{"compound": "YVO3", "space_group": "Pm-3m", "method": "r2SCAN", "near-Fermi-level density of states (DOS, window half-width ≈ 0.2 eV) [states/eV per atom]": 0.601, "spin polarisation near the Fermi level [%]": 90.84}
{"compound": "monoclinic Rb3Ge3Br2ClI6", "space_group": "Cm, #8", "system": "+0.75% (001) biaxial strain", "method": "PBEsol", "longest center-to-vertex distance in the Br coordination polyhedron [Å]": 2.551, "εzz (z normal to the (001) plane) [%]": -0.871}
{"compound": "InAlN2", "space_group": "P3m1", "method": "PBEsol", "volume [Å3/atom]": 12.8}
{"compound": "tetragonal Zn2CdMgTe4", "space_group": "P-4m2, #115", "method": "SCAN", "calculated bandgap energy [eV]": 1.52}
{"compound": "kalsilite (AlKSiO4)", "space_group": "P63, #173", "system": "-1% (11-20) biaxial strain", "method": "PET-OMAD-S (machine-learned potential)", "volume [Å3/atom]": 14.3, "observed": "unstrained AlKSiO4 (P63): volume 14.32 Å³/atom (diffraction)"}
{"compound": "cubic PtHf", "space_group": "Pm-3m, #221", "system": "at the lattice parameters of HfRu", "method": "PBEsol", "near-Fermi-level density of states (DOS, window half-width ≈ 0.2 eV) [states/eV per atom]": 0.772, "⟨vF⟩ [10⁵ m/s]": 6.537, "modulus of rigidity (Hill average) [GPa]": 36.57, "E_Hill [GPa]": 105.0, "c11 [GPa]": 290.8, "c12 [GPa]": 266.6}
{"compound": "monoclinic PdPtGeSi", "space_group": "Pm, #6", "system": "pressure: 7.5 GPa", "method": "PET-OMat-S (machine-learned potential)", "volume [Å3/atom]": 15.3}
{"compound": "trigonal GeBi2Sb2Te7", "space_group": "P-3m1, #164", "system": "+1.5% biaxial strain parallel to (0001), zero out-of-plane strain", "method": "rev-vdW-DF2", "mean NN distance [Å]": 3.080, "shortest bond length from Sb to its first coordination sphere [Å]": 3.051, "longest center-to-vertex distance in the Sb coordination polyhedron [Å]": 3.225}
{"compound": "BN", "system": "freestanding sheet", "method": "LDA", "ionization potential (IP) [eV]": 6.22}
{"compound": "trigonal Mo3WS4Se4", "space_group": "P3m1, #156", "method": "PBE+D3(BJ)", "remark": "doubtful: the gap is so narrow that the bands may be inverted", "harmonic average of the effective mass of holes over crystal directions [m_e]": 1.168}
{"compound": "tetragonal FeMo", "space_group": "P4/mmm, #123", "method": "LDA", "net magnetization [μ_B/atom]": 0.88}
{"compound": "tetragonal ZrHf3O8", "space_group": "P-4m2, #115", "system": "+2.4% (001) biaxial strain", "method": "LDA", "volume [Å3/atom]": 11.0}
{"compound": "3C-SiC", "space_group": "F-43m, #216", "system": "pressure: 2.5 GPa", "method": "PBE0@PBE", "calculated minimum direct band gap [eV]": 6.412, "observed": "SiC (3C, F-43m) at ambient pressure: smallest direct gap 5.8 eV (X5v-X1c critical point transition, assigned with band calculation, reflectivity)"}
{"compound": "monoclinic W4SeTe7", "space_group": "Pm, #6", "system": "+1.12% shear deformation between [001] and [010]", "method": "PBE+D3(BJ)", "near-Fermi-level density of states (DOS, window half-width ≈ 0.4 eV) [states/eV per atom]": 0.285, "ΔE vs. the undeformed cell [meV atom⁻¹]": 0.344, "shear stress τ [GPa]": 0.411}
{"compound": "monoclinic GeSi4C", "space_group": "Cm, #8", "method": "PBEsol", "volume [Å3/atom]": 16.6}
{"compound": "orthorhombic RuZrN", "space_group": "Pmn21, #31", "method": "MACE-MPA-0 (machine-learned potential)", "K0 [GPa]": 169}
{"compound": "Gd2Ni5B4", "space_group": "C2/m", "method": "PBE+U", "formation energy [eV/atom]": -0.48}
{"compound": "tetragonal Mo3Hf2N5", "space_group": "I4/mmm, #139", "method": "PBEsol", "volume [Å3/atom]": 10.5}
{"compound": "2H-CuInO2", "space_group": "P63/mmc", "system": "-3% biaxial strain in the (0001) plane, other dimensions held", "method": "PBE+D3", "calculated bandgap energy [eV]": 0.41}
{"compound": "orthorhombic Pb3SSe2", "space_group": "Immm, #71", "system": "+1.2% (001) biaxial strain", "method": "SevenNet-0 (machine-learned potential)", "ΔE vs. the undeformed cell [meV atom⁻¹]": 1.862, "mean in-plane stress σ∥ (positive = tensile) [GPa]": 0.842}
{"compound": "trigonal AuCu2Cl3", "space_group": "P-3m1, #164", "method": "PBE", "formation energy [eV/atom]": -0.12}
{"compound": "hexagonal Co3Ta2Sb4", "space_group": "P63/mmc, #194", "method": "PBE", "volume [Å3/atom]": 20.1}
{"compound": "Hf2TiNbN4", "space_group": "Pmn21", "system": "-2% biaxial strain in the (001) plane", "method": "PET-OMAD-S (machine-learned potential)", "volume [Å3/atom]": 10.4}
{"compound": "orthorhombic AgIrMoW", "space_group": "Pmm2, #25", "method": "PBEsol", "ρ [g cm⁻³]": 15.95, "mean NN distance [Å]": 2.748, "lattice parameter a [Å]": 2.751, "length of lattice vector b [Å]": 4.464, "lattice constant c [Å]": 4.916, "average of the 12 shortest interatomic distances from the Ag site [Å]": 2.777}